DFT results

## tetragonal Li3Sb (P4/mmm, No. 123)
PET-MAD-S 1.6 (machine-learned potential) results
average volume per atom: 19.0 Å³ per atom
lab value: Li3Sb (Fm-3m): volume 17.64 Å³/atom (diffraction)

## cubic AlTlK2Br6 (Fm-3m, No. 225)
GGA-PBE results
average volume per atom: 37.0 Å³ per atom

## rhombohedral InScO3 (R32, No. 155)
GGA-PBE results
average volume per atom: 12.7 Å³ per atom

## monoclinic NiTiGeSi (Pm, No. 6), [100] axis strained uniaxially by +1%
GGA-PBEsol results
average volume per atom: 14.0 Å³ per atom

## tetragonal Sn4CdS5 (I4/mmm, No. 139)
GGA-PBEsol results
average volume per atom: 23.1 Å³ per atom

## orthorhombic Ti3WO8 (C222, No. 21)
GGA-PBEsol results
average volume per atom: 11.7 Å³ per atom

## triclinic ZnNiO2 (P1, No. 1)
GGA-PBE results
average volume per atom: 11.5 Å³ per atom

## orthorhombic SnGeO4 (Cmmm, No. 65), [001] axis strained uniaxially by +1%
rigid-ion Morse (force field) results
average volume per atom: 10.7 Å³ per atom